First-principles data

Formula; Symmetry; Case; Theory; Remark; Result; observed
silicon dicarbide; P3̄m1, trigonal; -1% isotropic strain within the (0001) plane; GGA-PBEsol; -; "strain energy E_s 3.652 meV atom⁻¹; average in-plane stress (tensile positive) -5.740 GPa"; -
tetragonal potassium niobium oxide; -; -; GGA-PBE; -; lowest Γ-point phonon frequency excluding acoustic modes (imaginary reported as negative) -122.5 1/cm; -
ordered In₀.₂₅Ga₀.₇₅Te; P3m1, trigonal; -; PBEsol+D3(BJ); -; density of electronic states g(E) within roughly 0.2 eV on either side of the Fermi level 0.021 states/eV per atom; -
PdTi₃Si₄; Pm, monoclinic; -; DFT-LDA; -; calculated band-gap energy 0.00 eV; -
cubic STO; Pm3̄m, cubic; uniaxial [111] strain of -4.5%; DFT-LDA; -; calculated band-gap energy 1.60 eV; unstrained SrTiO3 (Pm-3m): band gap 3.2 eV (powder, photoelectrochemical photocurrent spectrum)
B2 AgMg; Pm3̄m, cubic; -; r²SCAN; -; average volume per atom 17.9 Å^3/atom; volume 16.85 Å³/atom (diffraction)
Cu₂SrO₃; Cmmm, orthorhombic; under 1.5 GPa; r²SCAN; -; average volume per atom 13.0 Å^3/atom; -
SnGeSi₂O₈; P1, triclinic; uniaxial [001] strain of +0.75%; r²SCAN; -; electron effective mass 0.70 m_e; -
Ge5Si7; Cm; +0.5% biaxial strain in the (001) plane; MACE-MPA-0 (machine-learned potential); -; "strain energy E_s 0.434 meV atom⁻¹; average in-plane stress (tensile positive) 0.643 GPa"; -
Al3PAs2; Imm2; -; PBE+D4; doubtful; electron effective mass 0.32 m_e; -
ZnCdMg₂O₄; P4/mmm, tetragonal; +2% isotropic strain within the (110) plane; GGA-PBEsol; -; average volume per atom 10.9 Å^3/atom; -
YLuO₃; P3m1, trigonal; -; HSE06@PBE; -; calculated band-gap energy 6.18 eV; -
CGeSi14; P-42m; -; PET-OMAD-S (machine-learned potential); -; elastic stiffness constant C44 66.64 GPa; -
Mg3In2GeO8; Cm; on the lattice of Cd3In2GeO8; GGA-PBEsol; -; "⟨d_NN⟩ 2.043 angstrom; avg. 1NN shell distance (Mg site) 2.124 angstrom"; -
GaBNP; P3m1, trigonal; -; DFT-LDA; -; E_f -0.47 eV per atom; -
SnCdO₂; P4mm, tetragonal; under 3 GPa; CHGNet 0.3.0+D3(BJ) (machine-learned potential); doubtful: it relaxed to a cell whose proportions differ from the given one's by over 8%; average volume per atom 14.5 Å^3/atom; -
CuAuO₄F₂; -; two-dimensional crystal; HSE; -; conduction band minimum below the vacuum level 5.92 eV; -
SnTi₂PbO₆; P4/mmm, tetragonal; -; r2SCAN+rVV10; -; hole conductivity effective mass (directional harmonic mean) 0.417 m_e; -
AlV₆SiC₄; P6̄m2, hexagonal; -; GGA-PBE; -; density of electronic states g(E) within roughly 0.4 eV on either side of the Fermi level 0.556 states/eV per atom; -
Mo₃WS₄Te₄; Pm, monoclinic; -1.5% isotropic strain within the (001) plane; HSE06@PBE; -; calculated E_g^dir 1.407 eV; -
VTaN₂; P3m1, trigonal; -; GGA-PBEsol; -; average volume per atom 11.2 Å^3/atom; -
Ga4TeSeS2; P3m1; -; HSE06@PBE; -; calculated E_g^dir 1.046 eV; -
Al₈Mn₄Sc; I4/mmm, tetragonal; -; SevenNet-0 (machine-learned potential); -; average volume per atom 14.8 Å^3/atom; volume 14.99 Å³/atom (diffraction)
Ni2GeSi; Pmc21; -; DFT-LDA; -; density of electronic states g(E) within roughly 0.2 eV on either side of the Fermi level 0.269 states/eV per atom; -